{"compound": "BeZnAl6As8", "space_group": "F-43m", "method": "r2SCAN", "atomic volume [Å³ per atom]": 22.1}
{"compound": "AuTe2I", "space_group": "P21/c", "method": "r²SCAN+rVV10", "atomic volume [Å³ per atom]": 33.1, "expt.": "AuTe2I (Pmma): volume 30.24 Å³/atom (diffraction)"}
{"compound": "Pd(100)|MgO|NiO|MgO at −0.9% strain", "method": "PBE+U", "work function W [eV]": 3.49, "ΔE_ord [meV]": 109, "film stress [N/m]": -27.7, "interfacial work of separation [J m-2]": 0.684}
{"compound": "IF₅", "space_group": "I4", "method": "vdW-DF-cx", "magnetic moment per atom [μB per atom]": 0.00}
{"compound": "ThTeF₂", "space_group": "P2₁/m", "method": "r²SCAN+D4", "density [g cm⁻³]": 7.93, "decomposition energy (negative if stable) [meV/atom]": 74}
{"compound": "ReMn₂Rh₃", "space_group": "P4/mmm", "method": "r2SCAN", "density [g cm⁻³]": 12.04, "decomposition energy (negative if stable) [meV/atom]": 13, "cohesive energy (E_coh) [eV/atom]": 5.39, "electronic DOS g(EF) [per eV per atom]": 0.60}
{"compound": "cubic perovskite CsMgCl3", "space_group": "Pm-3m", "method": "r²SCAN+rVV10", "magnetic moment per atom [μB per atom]": 0.00}
{"compound": "Zn₂P₂SeS₅(001) slab", "space_group": "P1̄", "method": "HSE06, with the vacuum from r²SCAN+rVV10", "HSE06 ionisation potential (IP) [eV]": 6.48, "HSE06 electron affinity [eV]": 3.39}